Calculated properties

CdIn15Se16 (space group P3m1) / PBEsol+D3 (remark: doubtful: the moment doesn't fit the electron count, so bands are partly filled on this k-mesh) / highest spin magnetic moment among all atomic sites 0.046 μB
CaIrGaAl (space group C2/m) / HSE06 (remark: doubtful: it includes the strain energy of another functional's geometry) / ΔHf -0.72 eV per atom
Sr3Ag8In3 (space group C2/m), neutral Sr vacancy (17-fold site), 28-atom cell, from the pure elements / PBEsol / defect formation energy 2.96 eV
HP-clinoenstatite MgSiO3, Fe-on-Si substitution (Fe(Si)), 25% Fe doping / r²SCAN+rVV10 / net magnetic moment of the simulation cell (spin only) 4 μB / highest spin magnetic moment among all atomic sites 3.040 μB
Ir6Zn5Ge (space group Cmmm) / PBEsol / volume 13.4 Å³ per atom
BiInSb2Te6 (space group Pm) / r²SCAN+D3(BJ) / mean layer spacing 10.31 Å
Pt3In8Ga (space group Pm-3m), neutral In-on-Pt antisite, 24-atom cell / r2SCAN / mean outward NN displacement Δr around the defect 0.152 Å / maximum displacement of a host atom from its unrelaxed position 0.152 Å
CaYAuSn (space group F-43m), Zr-on-Ca substitution (Zr(Ca)), 12.5% Zr doping / HSE03 / average DOS within approximately ±0.4 eV of the Fermi level 0.386 states/eV per atom
HfPd8Al2 (space group Immm) / r²SCAN+SOC / average DOS within approximately ±0.4 eV of the Fermi level 0.314 states/eV per atom
In5P2As3 (space group F222) / HSE06 / computed largest gap near EF 0.710 eV / computed E_gap (HOMO-LUMO) 0.710 eV [expt.: In5P2As3 (alloy, F-43m): band gap 0.79 eV (film, 77 K, photoluminescence)]
Sc2BiO2 (101) (space group I4/mmm), 10.5-Å-thick slab / LDA / work function φ 2.96 eV
Ba4Rh2Ag (space group I-42d), Cu-on-Ag substitution (Cu(Ag)), 1 out of 4 / HSE06 / average DOS within approximately ±0.4 eV of the Fermi level 0.409 states/eV per atom
CoNiZnGe (space group F-43m), neutral Zn vacancy (V(Zn)), cell size N_atoms = 32 / BEEF-vdW (remark: doubtful) / net magnetic moment of the simulation cell (spin only) 7.334 μB
Ag4CuIn (space group P3m1) / r²SCAN+D4 / average DOS within approximately ±0.2 eV of the Fermi level 0.227 states/eV per atom
TiSiO4 (space group P63mc) / SevenNet-l3i5+D3(BJ) (machine-learned potential) / ΔHf -2.84 eV per atom
Ti2MoAu (space group P4/mmm), neutral Mo-on-Ti antisite defect (Mo(Ti)), 32-atom supercell, referenced to the pure elements / PET-OMat-S (machine-learned potential) / defect formation energy 0.94 eV
Pt2SnBi (space group P-6m2) / r2SCAN / ΔHf -0.41 eV per atom
BaMgBiF (space group P4/nmm), Ag-on-Mg substitution (Ag(Mg)), 1 out of 8 / SCAN+rVV10 / highest spin magnetic moment among all atomic sites 0.091 μB
CoPt3 (110) (space group P4/mmm), 5.8-Å-thick slab / LDA / average DOS within approximately ±0.2 eV of the Fermi level 1.479 states/eV per atom / electron spin polarization in an energy window around EF -28.77 % / highest spin magnetic moment among all atomic sites 2.034 μB
Cu2Bi5O12 (space group C2/m), neutral Bi vacancy (V(Bi)) (site 2 of 3), cell size N_atoms = 38 / PBEsol / average DOS within approximately ±0.4 eV of the Fermi level 0.414 states/eV per atom / electron spin polarization in an energy window around EF 1.65 % / net magnetic moment of the simulation cell (spin only) 2.916 μB / highest spin magnetic moment among all atomic sites 0.676 μB
Ca3Ag2Al9 (space group C2/m), Ge-on-Al substitution (Ge(Al)) (8-fold site), 1 out of 18 / r²SCAN+SOC / average DOS within approximately ±0.4 eV of the Fermi level 0.304 states/eV per atom
TiFe2Al5 (space group I4/mmm), (100) surface, 7.8 Å film / HSE06 / computed Eg 0.00 eV
Cu2GeS3 (space group Imm2), Mn-on-Ge substitution (Mn(Ge)), 1 out of 5 / PBEsol / ΔE_sub -0.32 eV
MgYAu2Zn2 (space group P-3m1), Cd-on-Zn substitution (Cd(Zn)), 1 out of 12 / r²SCAN+SOC / average DOS within approximately ±0.4 eV of the Fermi level 0.424 states/eV per atom
V2WMo2 (10-11) (space group R-3m), 7.2-Å-thick slab / HSE06 / work function φ 3.55 eV
TiNbGaC (space group P-3m1) / r2SCAN / average DOS within approximately ±0.4 eV of the Fermi level 0.327 states/eV per atom
Ni9Zn2Sb (space group P4/mmm), Pb-on-Sb substitution (Pb(Sb)), 1 out of 4 / PBEsol / ΔE_sub 1.43 eV
NbWMo2C2 (001) (space group P21), 6.1-Å-thick slab / r²SCAN+D3(BJ) / average DOS within approximately ±0.2 eV of the Fermi level 0.694 states/eV per atom
RhZn7 (space group Fm-3m), Pt-on-Rh substitution (Pt(Rh)), 1 out of 4 / PET-OMAD-S (machine-learned potential) / ΔE_sub 0.01 eV
V8Ni (100) (space group I4/mmm), 8.7-Å-thick slab / r2SCAN (remark: doubtful: the cells may be in different spin or electronic states, so their differences needn't come from the stated change) / work function φ 3.88 eV
Pt5TlAs (space group P4/mmm), neutral As vacancy (V(As)), cell size N_atoms = 28 / mTASK / average DOS within approximately ±0.4 eV of the Fermi level 0.533 states/eV per atom
Ge (space group P-3m1), substitutional Cr dopant (Cr(Ge)), 1 out of 36 / HSE06 (remark: doubtful: the moment doesn't fit the electron count, so bands are partly filled on this k-mesh) / computed E_gap (HOMO-LUMO) 0.000 eV / net magnetic moment of the simulation cell (spin only) 2.747 μB / highest spin magnetic moment among all atomic sites 3.448 μB